BiCrPt6 in P4/mmm | DFT-r2SCAN | average volume per atom 16.3 Å^3/atom
InRuScTa in P4mm | DFT-PBEsol | frequency of the lowest Γ-point optical mode (negative values denote imaginary frequencies) 89.00 cm-1
tetragonal strontium titanate, biaxial ε_∥ = -2%, (001) plane | DFT-PBEsol | frequency of the lowest Γ-point optical mode (negative values denote imaginary frequencies) -138.9 cm-1 | average ε_∞ 6.352 | long-wavelength index of refraction (isotropic average) 2.520 | refractive index difference n_e − n_o -0.023; vs expt.: unstrained SrTiO3 (Pm-3m): electronic permittivity = 6.2 (square of refractive index); unstrained SrTiO3 (cubic, Pm-3m): refractive index = 2.409 (at 589 nm, synthetic); unstrained SrTiO3 (phase not stated): size of the birefringence = 0.001 (single crystal, 99% 18O-substituted, ferroelectric, approximate low-temperature maximum, zero field, rotating analyzer)
In2N5Sc2Y in R3m | DFT-PBEsol | hole effective mass (harmonic mean over directions) 0.407 m_0
NbNi2 in P63/mmc, -2% biaxial strain in the (0001) plane | DFT-PBEsol | average volume per atom 12.2 Å^3/atom
Mg2Pd3Pt in Cmmm, biaxial ε_∥ = +0.75%, (001) plane | mBEEF | density of electronic states g(E) within roughly 0.2 eV on either side of the Fermi level 0.440 states/eV per atom
MnAu3Cd in P21/m | SevenNet-0 (machine-learned potential) | formation energy -0.11 eV/atom
Al2CdFeRh4 in P4/mmm | optB88-vdW | density of electronic states g(E) within roughly 0.2 eV on either side of the Fermi level 0.265 states/eV per atom | spin polarization near the Fermi level -24.75 % | maximum atom-resolved spin moment 3.137 μB
S2SeSn5Te2 in I4mm, in the Ge5S2SeTe2 lattice | DFT-r2SCAN | R(589 nm) 64.93 % | n at 589 nm 4.288 | k at 589 nm 4.576 | n at 193 nm 1.114 | k at 193 nm 2.014
MnPt5Zn4 in P4/mmm | MACE-MPA-0 (machine-learned potential) | elastic modulus C44 83.33 GPa | Poisson's ratio (Hill) 0.332 | polycrystalline P-wave velocity 4.273 km/s | polycrystalline transverse sound velocity 2.143 km/s | θ_D from the mean sound velocity 292.5 K
ordered Cd0.625Hg0.375S in P3m1, biaxial ε_∥ = +0.8%, (11-20) plane | DFT-PBEsol | computed minimum direct band gap 0.197 eV
Ni2Ag2In5Bi in P3m1, at 2 GPa | DFT-PBEsol | average volume per atom 20.1 Å^3/atom
AuCaLaSSe2 in Cmcm, under an applied pressure of 8 GPa | DFT-PBEsol | average volume per atom 21.4 Å^3/atom
MgCu2SiSe4 in Pmn21, -1% uniaxial strain along [010] | CHGNet 0.3.0 (machine-learned potential) | average volume per atom 22.5 Å^3/atom; vs expt.: unstrained MgCu2SiSe4 (Pmn21): volume = 21.98 Å³/atom (293 K, diffraction)
AlHgSbSe in R3m | vdW-DF-cx | frequency of the lowest Γ-point optical mode (negative values denote imaginary frequencies) 29.66 cm-1
ScPd6Bi in P4/mmm | SevenNet-l3i5 (machine-learned potential) | frequency of the lowest Γ-point optical mode (negative values denote imaginary frequencies) 63.52 cm-1